Calculated properties

PET-MAD-S 1.6 (machine-learned potential) run on rhombohedral PdMg (No. 166) finished: mean atomic volume = 16 Å³/atom [experimental value: PdMg (Pm-3m): volume 15.78 Å³/atom (diffraction)]
r2SCAN+D3(BJ) run on trigonal SnSbBr (No. 156) (remark: doubtful) finished: density of electronic states g(E) within roughly 0.2 eV on either side of the Fermi level = 0.172 states/eV per atom